Calculated properties

formula	space group	case	functional	computed electronic band gap [eV]	observed
monoclinic Ba4GeBr4	C2/m, #12	(010) slab, 9.5 Å thick film	DFT-r2SCAN	0.71	-
tetragonal Hf5Te4	I4/m, #87	-	HSE03	0.00	-
tetragonal La2Rh2In	P4/mbm, #127	(100) slab, 11.4 Å thick film	DFT-r2SCAN	0.00	-
monoclinic Sr6Co2C6P5N	Pm, #6	-	GW (G0W0@PBEsol)	1.00	-
monoclinic Ta2Nb3Fe	Cm, #8	-	HSE12s	0.00	-
B2PAs	I-42d	(110) surface, 11.5 Å film	HISS	1.35	-
Ti2Br5I	Amm2	-	HSE06+D3(BJ)	1.50	-
orthorhombic ordered Ga0.2Al0.8P0.4As0.6	Imm2, #44	-	TM	1.42	-
tetragonal IrCo	I41/amd, #141	(001) slab, 5.6 Å thick film	DFT-r2SCAN	0.00	-
tetragonal GaAl2N3	I-4m2, #119	-	DFT (LDA)	3.22	GaAl2N3 (alloy, P63mc): band gap 4.87 eV (film, optical transmittance and reflectance)
HfSb2	I4/mcm	(101) surface, 9.0 Å film	optPBE-vdW	0.00	-
tetragonal lithium tellurate	P4122, #91	-	DD-PBE0	5.30	-